DFT results

Q: What does PBEsol0 give for Cu1 La1 O1 Se1 (P4/nmm) ((110)-plane biaxial strain: -1.5%, cell clamped out of plane)?
A: The calculated minimum vertical band gap is 3.283 eV.
In the lab, unstrained Cu1 La1 O1 Se1 (P4/nmm) shows a band gap of 2.8 eV (direct).

Task: estimate the WC result for an isolated sheet of Nb1 Se4 W1 (constrained to the NbWS4 lattice).
Answer: DOS near EF (about ±0.2 eV) 0.658 states/eV per atom

Q: What does PET-MAD-S 1.6 (machine-learned potential) give for ordered ZnS0.75Te0.25 (Cm)?
A: The ΔEf is -0.9 eV per atom.

Task: estimate the optB88-vdW result for B1 N1 (P-6m2).
Answer: volume per atom 9 Å3/atom
Measurements on B1 N1 (F-43m) find a volume of 5.91 Å³/atom (diffraction).